DFT results

Task: estimate the r2SCAN result for Zr4Co2As5 in P-3m1.
Answer: shear modulus 52 GPa and Young's modulus 137 GPa

Task: estimate the r2SCAN result for L21 Ni2ZnGe.
Answer: shear modulus 43 GPa and Young's modulus 119 GPa

Q: What does r2SCAN give for cubic antiperovskite Mg3AsN?
A: The volume is 14.9 Å³ per atom.

Task: estimate the HSE06 result for Ba2Zn2As2O in P-4m2.
Answer: calculated least direct gap 0.83 eV

Task: estimate the r2SCAN result for NaLa12Sn2VO24 in R3.
Answer: density 5.71 g/cm³, energy above competing phases 112 meV/atom and cohesive energy 6.42 eV/atom

Task: estimate the r2SCAN result for Be4ThN4 in Cmmm.
Answer: energy above competing phases 47 meV/atom

Task: estimate the the study of a defect (r2SCAN, against HSE06's band edges) result for Si on Al's site in LuAlO3 in Pnma.
Answer: defect's formation energy in mid-gap, under the growth that favours it 0.80 eV

Task: estimate the r2SCAN+U result for La2MoO6 in I4_1/acd.
Answer: volume 15.0 Å³ per atom
Measurements on La2MoO6 (I-42m) find a volume of 14.85 Å³/atom (diffraction).

Task: estimate the r2SCAN result for He_i in Si5O4N4 in Pca2_1.
Answer: binding energy of one added He atom -0.29 eV, volume that one added He atom takes up 2.3 Å³ and change of the cell's net moment with one He atom added 0.00 μB

Task: estimate the r2SCAN+rVV10 result for a neutral Ba vacancy in Ba4Bi2O in I4mm (Ba-rich).
Answer: formation energy 3.04 eV

Q: What does r2SCAN give for Th2Nb2C3 in C2/m?
A: The net magnetic moment is 0.00 μB per atom.

Task: estimate the r2SCAN+rVV10 result for BeGa2O4 in Pnma.
Answer: calculated band gap 4.34 eV